First-principles data

According to a Pourbaix diagram (r²SCAN, with tabulated energies of ions and oxides), Na2Cd2OTe2 (space group No. 139) (pH: 7) has a driving force to decompose in water at pH 7 and 1.23 V of 2.03 eV per atom, a share of its atoms other than O and H that dissolve or leave as gas at pH 7 and 1.23 V of 56 % and a volume of the solids with oxygen that it turns into at pH 7 and 1.23 V, over its own of 0.5.